Simulation summary

Task: estimate the r2SCAN meta-GGA result for Y3Zr4Rh6B8 (P6/mmm).
Answer: energy of formation -0.83 eV per atom

Q: What does r²SCAN+rVV10 give for orthorhombic ZnSb2 (zinc antimonide) (Pna2_1) (no spin)?
A: The density is 5.58 g/cm³ and the cohesive energy is 2.47 eV/atom.

Q: What does HSE06+D3 give for monoclinic AlWO5 (aluminum tungsten oxide) (Pc)?
A: The calculated least direct gap is 1.81 eV and the density is 6.15 g/cm³.

Task: estimate the r²SCAN+U+rVV10 result for monoclinic CoSn2O2F3 (P2_1/c).
Answer: volume 14.6 Å³ per atom

Task: estimate the r2SCAN meta-GGA result for cubic Fe8Ni12Al3B6 (iron nickel aluminum boride) (Fm-3m).
Answer: density 7.37 g/cm³, energy above competing phases 134 meV/atom, cohesive energy 5.08 eV/atom and states at Fermi level 0.77 per eV per atom

Task: estimate the r2SCAN meta-GGA result for tetragonal MnFe2Pd intermetallic (I-4m2).
Answer: energy of formation -0.02 eV per atom

Task: estimate the r2SCAN meta-GGA result for La3B2 (P4/mbm).
Answer: energy of formation -0.31 eV per atom

Q: What does r2SCAN meta-GGA give for HfPd6Ga (P4/mmm)?
A: The energy of formation is -0.69 eV per atom.

Q: What does r²SCAN+rVV10 give for full-Heusler Ba2AuSb?
A: The volume is 34.4 Å³ per atom.

Q: What does r2SCAN meta-GGA give for Mg3GeO5 (P21/m)?
A: The energy of formation is -2.65 eV per atom.

Task: estimate the r2SCAN meta-GGA result for MnAu4 (I4/m).
Answer: calculated band gap 0.00 eV

Q: What does r2SCAN meta-GGA give for hexagonal NaRaP (sodium radium phosphide) (P-62m)?
A: The shear modulus is 20 GPa and the Young's modulus is 51 GPa.

Task: estimate the r²SCAN+U+rVV10 result for cubic FeV2O4 (iron vanadium oxide) (Fd-3m).
Answer: energy of formation -2.25 eV per atom

Q: What does r2SCAN meta-GGA give for Sc4N (I-43m) (remark: the magnetic order is undecided)?
A: The net moment is 0.07 μB per atom.

Task: estimate the r2SCAN meta-GGA result for the (010) surface plane of orthorhombic Ti4MoNi3 intermetallic (Pmm2) (no spin) (remark: perhaps lowered by a distortion).
Answer: surface energy 2.08 J/m²

Q: What does the learned potential PET-OMATPES, at its own relaxed structure and not DFT's give for monoclinic Ni3TeO6 (C2)?
A: The volume in a learned potential, at its own relaxed structure is 11.18 Å³ per atom, the formation energy in a learned potential, at its own relaxed structures is -1.099 eV per atom and the energy above rivals in a learned potential, at its own relaxed structures is 74 meV per atom.
Experimentally, Ni3TeO6 (R3) has a volume of 10.37 Å³/atom (292 K, diffraction) and a formation enthalpy of -1265 kJ/mol, or -1.311 eV/atom (powder, 298 K, transpiration vapour pressure).